Calculated properties

trigonal Mo4 S5 Se3 (space group P3m1) by ωB97X => calculated maximum gap around the Fermi energy 4.385 eV, calculated energy of the lowest unoccupied state relative to the highest occupied state 4.385 eV
tetragonal Cu1 K1 O1 (space group I4/mmm) by B1WC => calculated maximum gap around the Fermi energy 2.745 eV, calculated energy of the lowest unoccupied state relative to the highest occupied state 2.745 eV
triclinic Ba1 Cu2 Ge1 S3 Se1 (space group P1) by rev-vdW-DF2 => calculated maximum gap around the Fermi energy 0.778 eV, calculated energy of the lowest unoccupied state relative to the highest occupied state 0.778 eV
wurtzite CdSe, substitutional Hg on the Cd site, 1 out of 18 by GGA-PBEsol => calculated maximum gap around the Fermi energy 0.442 eV, calculated energy of the lowest unoccupied state relative to the highest occupied state 0.442 eV [experiment: undoped CdSe (P63mc): band gap = 1.7 eV (bulk)]
rhombohedral Cd1 Pb2 Se4 Sn1 (space group R3̄m) by SCAN0 => calculated maximum gap around the Fermi energy 1.307 eV, calculated energy of the lowest unoccupied state relative to the highest occupied state 1.307 eV
triclinic BiTaO₄ by DFT-LDA => calculated maximum gap around the Fermi energy 2.916 eV, calculated energy of the lowest unoccupied state relative to the highest occupied state 2.916 eV [experiment: band gap = 3.06 eV (powder, UV-vis diffuse reflectance)]
hexagonal Al3 As1 Sb2 (space group P6₃mc), neutral Al on the As site, 48 atoms/cell by HSE (remark: doubtful: the moment doesn't fit the electron count, so bands are partly filled on this k-mesh) => calculated maximum gap around the Fermi energy 0.310 eV, calculated energy of the lowest unoccupied state relative to the highest occupied state 0.000 eV, total magnetization of the cell 1 μB, maximum local spin moment 0.087 μB
orthorhombic I3 Rb1 (space group Pnma), substitutional Cs on the Rb site, 1 out of 8 by DD-r2SCANH => calculated maximum gap around the Fermi energy 3.443 eV, calculated energy of the lowest unoccupied state relative to the highest occupied state 3.443 eV
trigonal Hf3 S1 Se9 Zr2 (space group P3m1), substitutional Cl on the Se site (site 1 of 9), 1 out of 36 by HSE06+D3(BJ) => calculated maximum gap around the Fermi energy 0.738 eV, calculated energy of the lowest unoccupied state relative to the highest occupied state 0.000 eV
rhombohedral O6 Sb1 Sr2 Y1 (space group R3̄), substitutional Hf on the Y site, x_Hf = 25% by optB88-vdW => calculated maximum gap around the Fermi energy 3.529 eV, calculated energy of the lowest unoccupied state relative to the highest occupied state 0.000 eV
monoclinic Ba2 O9 V3 (space group P2₁) by r2SCAN+rVV10 => calculated maximum gap around the Fermi energy 1.357 eV, calculated energy of the lowest unoccupied state relative to the highest occupied state 0.796 eV
wolframite-type ScTaO₄ (space group P2/c), substitutional In on the Sc site, 1 out of 8 by DFT-LDA => calculated maximum gap around the Fermi energy 3.722 eV, calculated energy of the lowest unoccupied state relative to the highest occupied state 3.722 eV